Compound, Symmetry, System, Method, Remark, Result, experimental value
K2CuCl4, No. 123, -, r²SCAN, not the ground state; doubtful, hole mass (harmonic mean over directions) 1.958 m_e, -
Co3Cu4Al, No. 156, -, PW91, -, magnetic moment 0.60 μB/atom, -
W2Mo2S7Te, No. 156, -, PET-OMAD-S+D3(BJ) (machine-learned potential), -, elastic constant C44 26.72 GPa; Poisson's ratio (Hill average) 0.240, -
niobium dioxide, No. 12, -, SevenNet-l3i5 (machine-learned potential), -, volume 14.0 Å³/atom, NbO2 (I41/a): volume = 11.68 Å³/atom (diffraction)
tetragonal BaTiO3, P4mm, +0.5% biaxial strain in the (100) plane, r²SCAN, -, "energy relative to the unstrained cell 0.458 meV/atom; mean in-plane stress, positive in tension 1.092 GPa", -
RuOS, Pmn21, +1.6% biaxial strain in the (001) plane, GW (G0W0@PBE), -, computed band gap 2.02 eV, -
La2CH2, No. 119, -, vdW-DF-cx, -, volume 25.3 Å³/atom, -
AlBNSb, No. 160, -, GGA-PBEsol, -, computed band gap 0.00 eV, -
ScGa2AlN4, No. 111, -, MACE-MPA-0+D3(BJ) (machine-learned potential), -, lowest optical phonon at the zone centre (negative if imaginary) 163.4 cm⁻¹, -
Nb3AsP2, No. 43, -, PET-OMat-S (machine-learned potential), -, formation energy -0.86 eV/atom, -
TaSiC2, No. 156, ε_biax = +1% in the (0001) plane, GGA-PBE, -, strain normal to the (0001) plane -0.573 %, -
WSnSSe3, No. 156, -, PBE+D3(BJ), -, density of states within about 0.2 eV of the Fermi level 0.358 states/eV per atom, -
Zr2VN3, C2/m, -, GGA-PBEsol, -, magnetic moment 0.00 μB/atom, -
AuCrO2, No. 166, lattice fixed to that of AgCrO2, SevenNet-l3i5 (machine-learned potential), without LO-TO splitting, highest zone-center phonon 541 cm-1, -
antimony sulfide, No. 166, ε_biax = +1.2% in the (0001) plane, PBE+D3(BJ), -, strain normal to the (0001) plane -1.232 %, -
Ge2PBr, -, "sheet, +1.2% biaxial strain in its plane", HSE, -, ionization potential 5.84 eV, -
Ni3Fe, Pmmn, -, DFT-LDA, doubtful: it includes the strain energy of another functional's geometry, formation energy 0.00 eV/atom, -
SrCuN, No. 194, -, MACE-MPA-0 (machine-learned potential), without LO-TO splitting, highest zone-center phonon 211 cm-1, -
Ge3SiO8, No. 10, ε_biax = +1.6% in the (010) plane, GW (G0W0@PBE), -, computed band gap 4.09 eV, -
Pb2HfZrO6, P4/mmm, on the lattice of Pb2HfTiO6, GGA-PBE, -, electron effective mass 0.25 m_e, -
titanium disulfide, -, ultrathin sheet, GGA-PBEsol, without LO-TO splitting, highest zone-center phonon 381 cm-1, -
ScInAl4N6, Cm, -1.5% biaxial strain in the (001) plane, CHGNet 0.3.0+D3(BJ) (machine-learned potential), -, volume 11.5 Å³/atom, -
MgZnFe2F10, No. 5, -, optB88-vdW, not the ground state, formation energy -2.68 eV/atom, -
Sc2InGa3N6, No. 157, -, GGA-PBE, doubtful: it includes the strain energy of another functional's geometry, formation energy -0.73 eV/atom, -